Computed values

ordered Hf₀.₅Zr₁.₅Pd in #99 by r²SCAN => N(E) within ~0.2 eV of EF 0.637 states/eV per atom
As₄GeHg₂Si in #82, +2% uniaxial strain along [001], other dimensions held by GGA-PBEsol => lowest optical-branch frequency at the BZ center (negative for an imaginary mode) 26.84 1/cm
PtTiZn in #63, on the lattice of HfPtZn by HSE03 => N(E) within ~0.2 eV of EF 0.426 states/eV per atom
Mg₃O₈Si₂Zn in #8, +3% uniaxial strain along [001] by MACE-MPA-0 (machine-learned potential) => atomic volume 9.2 Å^3/atom
Ru2NiAl3 in P4/mmm by HSE => ΔHf -0.85 eV per atom
As₄HgIn₄S in #160 by optB88-vdW => calculated Eg 0.00 eV
Hf₃NO in #160 by DFT-LDA => atomic volume 13.3 Å^3/atom
SrCa3S4 in P4/mmm by r²SCAN => ΔHf -2.44 eV per atom
CdPb₅S₆ in #12 by HSE => calculated Eg 1.34 eV
AuBaBiSr in #216 by PET-MAD-S 1.6 (machine-learned potential) => ΔHf -1.00 eV per atom
scheelite-type scandium orthovanadate, +0.75% biaxial strain in the (001) plane by GGA-PBEsol => calculated Eg^dir 2.388 eV [lab value: unstrained ScVO4 (I41/amd): optical gap = 3.49 eV (77 K, lowest band of the luminescence excitation spectrum)]
AuGaV in #189, on the lattice of VIrGa by BEEF-vdW => calculated Eg 0.00 eV
Al₅MoNbPt in #25 by vdW-DF => N(E) within ~0.2 eV of EF 0.438 states/eV per atom
B₂Nb₄SSn in #187 by TM => N(E) within ~0.2 eV of EF 0.406 states/eV per atom
K₄PdPtS₄ in #8 by r2SCAN-L => effective mass of electrons 1.04 m_0
Al₂Se₅ in #87, -0.5% biaxial strain in the (001) plane by PET-MAD-S 1.6 (machine-learned potential) => atomic volume 25.1 Å^3/atom
geikielite (magnesium titanium trioxide), -3% uniaxial strain along [0001] by GGA-PBEsol => atomic volume 10.0 Å^3/atom [lab value: unstrained MgTiO3 (R-3): volume = 10.25 Å³/atom (diffraction)]
AlCuPdZr in #216 by GGA-PBEsol => polycrystalline Poisson's ratio ν (Hill average) 0.391, longitudinal sound velocity vl (polycrystalline) 5.120 km/s, shear sound speed (polycrystalline) 2.164 km/s, Debye temperature from elastic constants 291.9 K
Cd₃SSe₄Zn₂ in #44 by PET-OMAD-S+D3(BJ) (machine-learned potential) (remark: without LO-TO splitting) => maximum zone-center phonon frequency (no LO-TO splitting) 299 1/cm
PdTa₃ in #223 by HSE => lowest optical-branch frequency at the BZ center (negative for an imaginary mode) 70.69 1/cm
Ca₃S₅SeZn₃ in #156 by PET-OMAD-S (machine-learned potential) => atomic volume 24.8 Å^3/atom
Ca₄N₄Sn in #2, on the lattice of Ca4TiN4 by GGA-PBEsol (remark: without LO-TO splitting) => maximum zone-center phonon frequency (no LO-TO splitting) 672 1/cm
F₆HfSr in #225 by B3LYP => calculated Eg^dir 9.468 eV
magnesium hafnate in #148, on the lattice of CdHfO3 by HSE => calculated Eg 5.98 eV